Computed values

LiNbS₃ (lithium niobium sulfide) (C2/m), under an applied pressure of 16 GPa
functional: PBEsol
ρ: 4.387 g/cm³
mean nearest-neighbour distance: 2.347 Å
smallest separation between any niobium atom and another atom: 2.367 Å

VSiC2 (P3m1)
functional: PBEsol
magnetic moment per atom: 0.06 μB per atom

Al₃PAs₂ (P3m1), lattice fixed to that of Ga₃PAs₂
functional: PET-MAD-S 1.6 (machine-learned potential)
bulk modulus B: 74 GPa

ilmenite-type MgGeO3 (R-3)
functional: r2SCAN+rVV10
volume: 9.6 Å³ per atom
observed: volume = 9.67 Å³/atom (diffraction)

KI (Fm-3m), -1.5% uniaxial strain along [110], other dimensions held
functional: GW (G₀W₀@LDA)
theoretical band gap: 6.06 eV
observed: unstrained KI (rocksalt, Fm-3m): band gap = 6.2 eV

AlB2N3 (Cmc21)
functional: PBEsol
volume: 7.2 Å³ per atom

w-BN (P6₃mc)
functional: HSEsol
theoretical band gap: 6.44 eV
observed: BN (hexagonal, P63/mmc): band gap = 6.4 eV (approximate)

Rh-Pt compound RhPt (P6̄m2), under an applied pressure of 8 GPa
functional: SevenNet-0 (machine-learned potential)
volume: 14.5 Å³ per atom

Co-Pt-Cu compound Co₃Pt₂Cu₃ (P4mm), ε_biax = -2% in the (001) plane
functional: r2SCAN
magnetic moment per atom: 0.80 μB per atom

Co₃As₄O₆F₆ (I4̄3m)
functional: r2SCAN
theoretical E_g sampled on the k-grid (possibly larger than the full-zone gap, set to 0 when less than 0.1 eV): 1.45 eV

CdCl₂ (cadmium chloride), ultrathin sheet
functional: PBE
remark: doubtful
hole effective mass (harmonic mean over directions): 1.232 m0

GaAlAs2 (Cm), -1.6% biaxial strain in the (100) plane
functional: PBEsol
largest Al–ligand distance in the first coordination shell: 2.463 Å
(100) out-of-plane strain: 0.763 %

NaO₃Cl (P2₁/m)
functional: PBEsol
remark: doubtful
hole effective mass (harmonic mean over directions): 2.887 m0

GeSSe, sheet, on the lattice of TiSSe
functional: LDA
remark: doubtful
work function φ: 5.71 eV

GeSi3 (Fmm2), -1.5% uniaxial strain along [001], other dimensions held
functional: SevenNet-l3i5 (machine-learned potential)
lowest optical-branch frequency at the BZ center (negative for an imaginary mode): 150.3 cm^-1

ScIn₂GaN₄ (scandium indium gallium nitride) (P3m1)
functional: PBE
hole effective mass (harmonic mean over directions): 0.650 m0

CuSn₃O₄ (copper tin oxide) (P4mm), ε_biax = +4.5% in the (100) plane
functional: rev-vdW-DF2
remark: doubtful
strain energy per atom: 9.813 meV/atom

TiSSe (P3m1)
functional: optB88-vdW
elastic modulus C13: 12.75 GPa
elastic modulus C33: 45.33 GPa
elastic modulus C44: 13.48 GPa

Cs₂SiF₆ (Fm3̄m)
functional: r2SCAN+D3(BJ)-ATM
remark: without LO-TO splitting
highest Γ-point phonon frequency: 721 cm^-1
observed: highest zone-centre phonon = 723 cm⁻¹ (powder, infrared absorption in Nujol mull)

Ga₃Al₃P₂As₄ (P3m1), [11̄00]–[0001] shear strain: +3.38%
functional: optB88-vdW
average electron effective mass: 0.10 m0

Al₃PAsSb (Imm2), lattice fixed to that of Ga₃PAsSb
functional: LDA
theoretical minimum direct band gap: 1.134 eV

cubic CsHgCl₃
functional: MACE-MPA-0 (machine-learned potential)
remark: without LO-TO splitting
highest Γ-point phonon frequency: 187 cm^-1

rutile-type NiF₂
functional: r2SCAN
isotropic aggregate V_S: 2.959 km/s
Debye temperature derived from elastic moduli: 445.3 K
observed: transverse speed of sound = 3.088 km/s (rutile, 300 K, isotropic Hill average from single-crystal elastic constants, ultrasonic pulse), Debye temperature = 461.9 K (rutile, 300 K, from elastic constants, from Hill average sound velocities at room temperature, ultrasonic pulse)

ordered SnS₁.₇₅Se₀.₂₅ (R3m), +1.5% axial strain in the [11̄00] direction
functional: PBE
mean transverse normal strain: -0.324 %